LDA gives the B_Be defect in alpha-BeI2 (10% B substitution) a largest spin moment on one atom of 0.247 μB.

RPBE gives GaInNAs (P3m1, No. 156) a density of states within about 0.2 eV of the Fermi level of 0.295 states/eV per atom.

LDA predicts that the neutral v_Ga defect in Al3GaN4 (C222, No. 21) (-2.4% biaxial strain in the (110) plane (cubic {100}), 32-atom supercell) has a net spin moment of the cell of 3 μB and a largest spin moment on one atom of 0.239 μB.

LDA gives an atomically thin sheet of 3R-MoS2 (3 monolayers) a cleavage energy of 0.38 J/m².

r²SCAN predicts that the Sn_Ti defect (site 1 of 4) in Ti2CN (Cmmm, No. 65) (12.5% Sn substitution) has a lattice constant a of 6.156 Å, a lattice constant b of 12.36 Å, a lattice constant c of 4.307 Å, a mean distance from the doped site to its 6 nearest neighbours of 2.190 Å and a change in volume per atom of 4.140 %.

r²SCAN predicts that NiCoGeSi(110) (Pmm2, No. 25) (6.7 Å slab) has a surface energy of 1.09 J/m².

GGA-PBE gives a neutral N vacancy (site 2 of 2) in β-Ge3N4 (P63/m) (28-atom cell, Ge-rich) (remark: doubtful: it includes the strain energy of another functional's geometry) a formation energy of 2.36 eV.

GGA-PBEsol gives GaCu2BS4(100) (I-4, No. 82) (10.2 Å slab) an electron affinity of 4.55 eV.

PBE0+D3(BJ) gives the (100) surface of Hf2N2O (C2/m) (4.4 Å film) an ionization energy of 5.69 eV.

rVV10 predicts that 2H-NbS2 (P63/mmc) has a density of states within about 0.2 eV of the Fermi level of 0.961 states/eV per atom.

optB88-vdW gives Cd3SeTe2 (C2, No. 5) a density of states within about 0.4 eV of the Fermi level of 0.088 states/eV per atom.

HSE06@PBE predicts that ZnMgO2(11-20) (P3m1, No. 156) (6.6 Å slab) has an ionization energy of 7.30 eV.

PBE0@PBE gives YF3(10-10) (P-3m1, No. 164) (6.8 Å slab) a calculated band gap of 10.12 eV.

HSE gives an atomically thin sheet of InSbSe3 (R3m, No. 160) (2 monolayers) a calculated band gap of 0.73 eV. Experimentally, bulk InSbSe3 (Pnma) has a band gap of 0.92 eV (optical measurement).

PET-OMat-S+D3(BJ) (machine-learned potential) predicts that Hg substituting for Ga (4-fold site) in InGaO3 (P1) (1 in 6) has a substitution energy of 4.93 eV.

PBE+D3(BJ) predicts that an atomically thin sheet of GaInSe2 (P-3m1, No. 164) (2 monolayers) has a cleavage energy of 0.29 J/m².

MACE-MPA-0 (machine-learned potential) predicts that Pt3PdGe2Si2 (Pm, No. 6) has a shear modulus (Hill average) of 52.28 GPa, a Young's modulus (Hill average) of 141.0 GPa, a highest zone-centre vibration of the computed cell of 349.0 cm⁻¹, an energy of mixing from Pd2GeSi and Pt2GeSi in the Pmn21 structure of -8.226 meV/atom, a Poisson's ratio (Hill average) of 0.349 and a longitudinal speed of sound in a polycrystal of 4.392 km/s.

HSE06@PBE predicts that the (100) surface of α-cristobalite SiO2 (P43212) (5.0 Å film) has a calculated smallest direct gap of 7.668 eV. Experimentally, bulk SiO2 (P42/mnm) has an optical gap of 8.75 eV (single crystal, 290 K, optical absorption threshold).

PBE+D3(BJ) gives a sheet of WTeS (C2/m) (2 layers) an ionization energy of 4.62 eV.

GGA-PBE predicts that TaCrO4 (I-4m2, No. 119) has a largest spin moment on one atom of 2.804 μB.

revPBE predicts that the C_N defect (site 1 of 3) in Al2Ga4N3P3 (P3m1, No. 156) (11.1% C substitution) (remark: doubtful) has a net spin moment of the cell of 0.001 μB and a largest spin moment on one atom of 0.000 μB.

GGA-PBE predicts that the neutral B_i defect in WC-type NbN (periodic cell with 36 atoms) has a density of states within about 0.4 eV of the Fermi level of 0.202 states/eV per atom.

GGA-PBEsol predicts that the Cd_Al defect in CsCl-type AlIr (on 1 of 16 sublattice sites) has a density of states within about 0.4 eV of the Fermi level of 0.199 states/eV per atom.

LAK predicts that NaRbF2(110) (P4/mmm, No. 123) (13.2 Å slab) (remark: doubtful: it includes the strain energy of another functional's geometry) has a surface energy of 0.03 J/m².

r²SCAN gives CdPbCs2Br5Cl (Pmmm, No. 47) (remark: doubtful: the cell and its end members may not have kept one structure) an energy of mixing from Cs2PbCdBr6 and Cs2PbCdCl6 in the P4/mmm structure of 11.76 meV/atom.

GGA-PBEsol gives the (0001) surface of Ni2In3 (P-3m1) (10.6 Å film) a density of states within about 0.2 eV of the Fermi level of 0.474 states/eV per atom.

LDA predicts that W3TaC4 (Pm-3m, No. 221) (remark: doubtful: it includes the strain energy of another functional's geometry) has an energy of mixing from TaC and WC in the Fm-3m structure of -11.43 meV/atom.

PBE+D3(BJ) predicts that the neutral v_Cl defect (next to 3 K and 3 Na) in NaK2Cl3 (P-3m1, No. 164) (-1.2% biaxial strain in the (0001) plane (cubic {111}), 24-atom supercell, referenced to the pure elements) (remark: doubtful: it includes the strain energy of another functional's geometry) has a formation energy of 4.78 eV.

GGA-PBEsol gives TiZrSi4(110) (F222, No. 22) (6.4 Å slab) a work function of 4.04 eV.

LDA gives an atomically thin sheet of beta-MgCl2 (P-3m1, No. 164) (4 monolayers) an electron affinity of 2.86 eV.

optB88-vdW predicts that 2H-SiGe(10-10) (film thickness: 13.6 Å, termination: H) has a calculated smallest direct gap of 0.886 eV.

GGA-PBE predicts that PdCo (R-3m, No. 166) has a volume of 13.4 Å³ per atom.